langasite-type SnGa₅La₃O₁₄ by r2SCANh -> calculated direct band gap 5.13 eV, density ρ 6.04 g/cm^3, E_compound − E_competing phases -4 meV atom⁻¹; vs measured: band gap 4.6 eV (UV-vis absorption edge)
Ni₃Li₂F₈ [C2/m] by r2SCAN+U -> density ρ 3.92 g/cm^3, E_compound − E_competing phases 41 meV atom⁻¹
Ca₄As₂S [I4̄2d] by strained cells' stresses (r2SCAN+rVV10) -> P-wave modulus M as provided to AMSET 92 GPa
Cr₃Ti₂Si [P6₃/mmc] by DFT-r2SCAN -> modulus of elasticity in shear 74 GPa, Young modulus 197 GPa
NiAs-type chromium monoantimonide by DFT-r2SCAN -> volume per atom 20.9 A^3/atom; vs measured: volume 19.88 Å³/atom (diffraction)
Na₃LuP₂O₈ [Pnnm] by r2SCAN0 (remark: without LO-TO splitting) -> top zone-centre optical mode 1226 cm-1
Ca2ScNi7P3 [I-4m2] by DFT-r2SCAN -> ρph(300 K) along the best-conducting direction (r2SCAN, SOC-corrected where applicable) 29.50 μΩ cm
rocksalt lead monoselenide by HSE06+D3 -> formation energy -0.61 eV/atom; vs measured: formation enthalpy -102.9 kJ/mol (298 K)
BiTe (bismuth monotelluride) [P3̄m1] by DFT-PBEsol -> calculated band gap 0.00 eV
P₂Te₂O₉ [Cc] by G0W0 with the Bethe-Salpeter equation (from r2SCAN) -> calculated G0W0+BSE optical gap 5.29 eV, G0W0-BSE energy of the first direct exciton 5.29 eV, calculated binding energy of the exciton associated with the optical gap 0.82 eV; vs measured: band gap 4.3 eV
Al₂MgTe₄ [I4̄] by TASK -> calculated band gap 3.55 eV
SmCo3B2 [P6/mmm] by DFT-r2SCAN (remark: 4f moments left out) -> net magnetic moment μ 0.00 μ_B/atom; vs measured: saturation moment per atom 0.02 μB